Simulation summary

## trigonal niobium subcarbide (Nb2C) [P-3m1, No. 164]
MACE-MPA-0 (machine-learned potential) results
atomic volume: 14 Å³ per atom

## rhombohedral Sn4CuPd2 [R-3m, No. 166], biaxially strained by +2% in the (11-20) plane
PET-MAD-S 1.6 (machine-learned potential) results
atomic volume: 21 Å³ per atom

## trigonal discandium carbide (Sc2C) [P-3m1, No. 164], biaxially strained by -0.75% in the (0001) plane
r2SCAN results
atomic volume: 18 Å³ per atom

## rock-salt ScSe [Fm-3m], -1.5% biaxial strain in the (111) plane
rSCAN results
atomic volume: 20 Å³ per atom
experimental value: unstrained ScSe (Fm-3m): volume = 20.09 Å³/atom (diffraction)

## MAX-phase InZr2N, -0.5% [0001] uniaxial strain
CHGNet 0.3.0 (machine-learned potential) results
atomic volume: 18 Å³ per atom

## monoclinic MoSeTe [C2/m, No. 12]
vdW-DF3-opt1 results
atomic volume: 23 Å³ per atom

## orthorhombic titanium monoselenide (TiSe) [Pnma, No. 62]
r2SCAN results
atomic volume: 18 Å³ per atom
experimental value: volume = 17.56 Å³/atom (diffraction)

## monoclinic ZrSeTe [C2/m, No. 12], -1.6% [010] uniaxial strain
r2SCAN+D3(BJ) results
atomic volume: 28 Å³ per atom

## rhombohedral Fe2Sb3 [R-3c, No. 167]
rVV10 results
remark: doubtful
atomic volume: 20 Å³ per atom

## cubic AlMoF6 [Fm-3m, No. 225]
MACE-MPA-0 (machine-learned potential) results
atomic volume: 15 Å³ per atom

## tetragonal gadolinium ditelluride (GdTe2) [P4/nmm, No. 129], -1% [001] uniaxial strain
PBEsol results
atomic volume: 28 Å³ per atom

## tetragonal NbHfSr2O6 [P4/mmm, No. 123]
PBEsol results
atomic volume: 13 Å³ per atom